Calculated properties

## antifluorite Mg2Sn (space group Fm-3m)
RPBE results
E<sub>form</sub>: -0.17 eV per atom
lab value: formation enthalpy -18.3 kcal/mol, or -0.265 eV/atom (298 K)

## orthorhombic K<sub>3</sub>Cu<sub>3</sub>Th<sub>2</sub>S<sub>7</sub> (space group Cmcm)
LDA results
E<sub>form</sub>: -1.39 eV per atom

## orthorhombic magnesium tetraboride (MgB<sub>4</sub>) (space group Pnma)
revPBE results
E<sub>form</sub>: -0.14 eV per atom
lab value: formation enthalpy -25.1 kcal/mol (298 K, high-temperature equilibrium)

## cubic barium difluoride (space group Fm-3m)
SCAN results
E<sub>form</sub>: -4.21 eV per atom
lab value: formation enthalpy -286.9 kcal/mol, or -4.147 eV/atom (single crystal, 298 K)

## orthorhombic potassium monoferrite (KFeO<sub>2</sub>) (space group Pbca)
HSE06 results
E<sub>form</sub>: -1.78 eV per atom
lab value: formation enthalpy -691 kJ/mol (298 K, thermochemical tables)

## trigonal caesium antimony bromide (Cs<sub>3</sub>Sb<sub>2</sub>Br<sub>9</sub>) (space group P-3m1)
PBE0 results
E<sub>form</sub>: -1.30 eV per atom

## YBCO-124 (Ba2YCu4O8)
vdW-DF3-opt2 results
E<sub>form</sub>: -1.87 eV per atom

## monoclinic tungstic oxide (space group P2<sub>1</sub>/c)
LDA results
E<sub>form</sub>: -2.46 eV per atom
lab value: formation enthalpy -2.184 eV/atom (monoclinic, 298 K)

## cubic potassium iodide (KI) (space group Fm-3m)
RPBE results
E<sub>form</sub>: -1.51 eV per atom
lab value: formation enthalpy -327.5 kJ/mol (298 K)

## orthorhombic yttrium tritelluride (YTe<sub>3</sub>) (space group Cmcm)
rev-vdW-DF2 results
E<sub>form</sub>: -0.95 eV per atom

## filled skutterudite LaRu<sub>4</sub>P<sub>12</sub>
B3LYP results
E<sub>form</sub>: -0.71 eV per atom

## trigonal bismuth tellurium iodide (BiTeI) (space group P3m1)
GGA-PBE results
E<sub>form</sub>: -0.38 eV per atom
lab value: formation enthalpy -82.58 kJ/mol (298 K, EMF data of Aliev and Babanly 2008)

## cubic K<sub>4</sub>Si<sub>23</sub> (space group Pm-3n)
revPBE results
E<sub>form</sub>: 0.00 eV per atom

## cubic LaRu<sub>4</sub>Sb<sub>12</sub> (space group Im-3)
r²SCAN+D3 results
E<sub>form</sub>: -0.43 eV per atom

## inverse spinel magnesium thioindate (space group Imma)
r²SCAN+rVV10 results
E<sub>form</sub>: -1.05 eV per atom

## zircon-type erbium(III) phosphate
rVV10 results
E<sub>form</sub>: -3.17 eV per atom
lab value: formation enthalpy -1985 kJ/mol (powder, 298 K, oxide-melt drop solution calorimetry)